Computed values

Within PBEsol, InGaAl3P5 [Imm2] (+2.4% isotropic strain within the (010) plane) is found to have a hole eff. mass (directional harmonic avg.) of 0.297 mₑ, a strain energy Es of 12.27 meV atom⁻¹ and a mean in-plane stress σ∥ (positive = tensile) of 3.810 GPa.
Sr2HfTiO6 [Pmm2] was studied in PBE (remark: doubtful: it includes the strain energy of another functional's geometry), where its ΔHf equals -3.42 eV atom⁻¹.
Within PBEsol, orthorhombic ZnSiN2 (-3% [010] uniaxial strain) is found to have a maximum distance from N to its first-shell neighbors of 1.752 angstrom and an average lateral strain of 0.778 %.
TaMoS2Se2 [P3m1] (-2.25% isotropic strain within the (0001) plane) was studied in PBE+D3(BJ), where its unit-cell edge length a equals 3.216 angstrom, its unit cell dimension c equals 12.44 angstrom, its theoretical density equals 7.434 g/cm^3, its mean nearest-neighbor separation equals 2.461 angstrom, its d_min(Ta–first shell) equals 2.433 angstrom and its maximum distance from Ta to its first-shell neighbors equals 2.571 angstrom.
Within GFN1-xTB (tight binding), Si2GeN4 [P2_1/m] (-1.2% isotropic strain within the (100) plane) is found to have an atomic volume of 11.7 Å³ per atom.
GaInAs2 [C2/m] was studied in PBE, where its theoretical density equals 6.411 g/cm^3, its mean nearest-neighbor separation equals 2.742 angstrom, its unit-cell edge length a equals 6.851 angstrom, its lattice constant b equals 3.918 angstrom, its unit cell dimension c equals 6.831 angstrom and its ∠(a, c) of the conventional cell equals 109.1 °.
Within PBEsol+U, cubic SrTiO3 [Pm-3m] (+0.5% [001] uniaxial strain) is found to have a strain energy Es of 0.245 meV atom⁻¹ and a stress along the uniaxial loading direction (positive for tension) of 1.541 GPa.
Within HSE03, B4N3P [Pmm2] is found to have a calculated bandgap energy of 1.22 eV.
La2CdGe [Amm2] was studied in PBE, where its mean density of states in a window of roughly ±0.2 eV centred on EF equals 1.129 states/eV per atom and its average Fermi velocity equals 1.996 10⁵ m/s.
Within PBEsol, TaAs [Fm-3m] is found to have a ΔHf of -0.01 eV atom⁻¹.
Within MACE-MPA-0 (machine-learned potential), SrZnAl2As [P3m1] is found to have a lowest zone-center optical phonon frequency (negative if imaginary) of 54.75 cm⁻¹.
delta-WC (+1% isotropic strain within the (0001) plane) was studied in PBE, where its unit-cell edge length a equals 2.954 angstrom, its unit cell dimension c equals 2.840 angstrom, its theoretical density equals 15.16 g/cm^3, its mean nearest-neighbor separation equals 2.219 angstrom, its d_min(W–first shell) equals 2.219 angstrom and its maximum distance from W to its first-shell neighbors equals 2.219 angstrom. In experiments on unstrained WC (WC type, P-6m2), a = 2.9, c = 2.828 Å. In experiments on unstrained WC (hexagonal, P-6m2), the density is 15.8 g/cm³ (X-ray density).
Within PBEsol, YSc2InN4 [P2/m] (+0.5% [001] uniaxial strain) is found to have a hole eff. mass (directional harmonic avg.) of 0.397 mₑ, a strain energy Es of 0.312 meV atom⁻¹ and a stress along the uniaxial loading direction (positive for tension) of 1.599 GPa.
CdHgBr4 [P-4m2] was studied in PET-OMat-S+D3(BJ) (machine-learned potential), where its ΔHf equals -0.86 eV atom⁻¹.
ErVO4 [I-4m2] was studied in MACE-MPA-0 (machine-learned potential) (remark: without LO-TO splitting), where its highest-frequency Γ mode without LO–TO splitting equals 647 cm⁻¹. When ErVO4 (I41/amd) is measured, the highest zone-centre phonon is 890 cm⁻¹ (Raman).
Pb4S3Se [Cmmm] (+1.5% isotropic strain within the (001) plane) was studied in PET-OMat-S (machine-learned potential), where its strain energy Es equals 3.348 meV atom⁻¹ and its mean in-plane stress σ∥ (positive = tensile) equals 1.272 GPa.